| Crystal | Space group | System | experimental value | Method | Remark | Result |
|---|---|---|---|---|---|---|
| triclinic CsS3Br2 | P-1 | - | - | r²SCAN+rVV10 | - | volume 33 Å³ per atom |
| cubic AuGa2 | Fm-3m | (331) slab | - | r²SCAN | - | surface energy 0.8 J/m² |
| orthorhombic Y2Te5 | Cmcm | - | - | r²SCAN | - | shear modulus 20.2 GPa; Young's modulus 52 GPa |
| monoclinic La4Mg3Ni2 | P2/m | - | - | r²SCAN | - | volume 27 Å³ per atom |
| tetragonal Zr3SiO8 | I-42m | - | - | diffusion Monte Carlo on cohesion (with LDA's fixed nodes, against r²SCAN) | - | correction by diffusion Monte Carlo to the cohesive energy 0.08 eV per atom |
| monoclinic B4C | Cm | (20-1) slab | - | r²SCAN | may be polar | surface energy 2.9 J/m² |
| monoclinic Rb2Te5 | C2/m | - | - | r²SCAN+rVV10 | - | bulk modulus 18 GPa |
| cubic Cs2KSbBr6 | Fm-3m | - | - | diffusion Monte Carlo on cohesion (with LDA's fixed nodes, against r²SCAN) | - | correction by diffusion Monte Carlo to the cohesive energy 0.04 eV per atom |
| monoclinic Ca2FeN2 | C2/m | - | - | r²SCAN | - | magnetisation 0.00 T; lead of parallel spins over the best other order -343.9 meV per magnetic atom |
| tetragonal Sr3Cr2O7 | I4/mmm | - | - | r²SCAN+U | - | volume 12 Å³ per atom |
| tetragonal FeAl | P4/mmm | - | FeAl (Pm-3m): ordered moment 0 μB (for Fe) | r²SCAN | - | largest atomic moment 2.46 μB; magnetisation 0.00 T; size of the spin polarisation at Fermi level 0.00 %; lead of parallel spins over the best other order -111 meV per magnetic atom |
| trigonal AlSiO3 | P-31m | - | - | AFQMC on the volume (with the RPA's size correction and r²SCAN's curve) | - | volume by AFQMC 10.79 Å³ per atom; bulk modulus by AFQMC 157.8 GPa |